Compound, Space group, Case, Theory, Remark, Result, experimental value
Ba₃In₂O₅Cl₂, I4/mmm, "V_Cl[0] defect, 24 atoms per supercell", DFT-HSE06, -, calculated widest DOS gap near the Fermi level EF 1.526 eV; calculated highest occupied to lowest unoccupied eigenvalue gap 0.000 eV, -
Sr₂PdTeO₆, C2/m, "Se_Te defect, doped with 16.7% selenium", r²SCAN+D3(BJ), -, calculated widest DOS gap near the Fermi level EF 1.658 eV; calculated highest occupied to lowest unoccupied eigenvalue gap 1.658 eV, -
UI₂O₈, P2₁/c, "Cl_O defect (site 2 of 4), substituted fraction x = 1/32", DD-r²SCANH, doubtful, calculated widest DOS gap near the Fermi level EF 3.606 eV, -
monoclinic wolframite ScNbO₄, -, "Ag_Sc defect, substituted fraction x = 1/4", DFT-HSE06, -, calculated widest DOS gap near the Fermi level EF 2.493 eV; calculated highest occupied to lowest unoccupied eigenvalue gap 1.601 eV; net spin magnetic moment per cell 2 μB; largest single-site spin moment (m_max) 0.868 μB, "undoped ScNbO4 (monoclinic wolframite-type, P2/c): band gap 4.8 eV (powder, UV-vis diffuse reflectance)"
Cs₂HgI₄, P2₁, -, DSH, -, calculated widest DOS gap near the Fermi level EF 4.377 eV; calculated highest occupied to lowest unoccupied eigenvalue gap 4.377 eV, -
CdHgZn₂Te₄, Pmm2, -, DD-RSH-CAM, -, calculated widest DOS gap near the Fermi level EF 1.520 eV; calculated highest occupied to lowest unoccupied eigenvalue gap 1.520 eV, -
SrSc₂O₄, Cmcm, "Lu_Sc defect, substituted fraction x = 1/12", B3LYP, -, calculated widest DOS gap near the Fermi level EF 4.812 eV; calculated highest occupied to lowest unoccupied eigenvalue gap 4.812 eV, -
monoclinic YNbO₄, -, "Zn_Nb defect, substituted fraction x = 1/4", DD-r²SCANH, -, calculated widest DOS gap near the Fermi level EF 2.318 eV; calculated highest occupied to lowest unoccupied eigenvalue gap 1.297 eV; net spin magnetic moment per cell 3 μB; largest single-site spin moment (m_max) 0.769 μB, "undoped YNbO4 (C2/c): band gap 4.1 eV (powder, absorption edge and luminescence excitation)"
LiBaSb, P6₃/mmc, "Zn_Li defect, substituted fraction x = 1/8", DFT-HSE06, doubtful, calculated widest DOS gap near the Fermi level EF 0.768 eV; net spin magnetic moment per cell 0.250 μB; largest single-site spin moment (m_max) 0.003 μB, -
ScInGa2O6, Cm, "S substituting for O (next to 3 Ga), 1 in 18", DFT-HSE06, -, calculated widest DOS gap near the Fermi level EF 3.356 eV; calculated highest occupied to lowest unoccupied eigenvalue gap 3.356 eV, -
GaAl₆As₆Sb, R3m, "Sb_As[0] defect (site 1 of 6), 42 atoms per supercell", DFT-HSE06, -, calculated widest DOS gap near the Fermi level EF 1.091 eV; calculated highest occupied to lowest unoccupied eigenvalue gap 1.091 eV, -
CdAl₂SnO₆, R3, -, TASK, -, calculated widest DOS gap near the Fermi level EF 3.745 eV; calculated highest occupied to lowest unoccupied eigenvalue gap 3.745 eV, -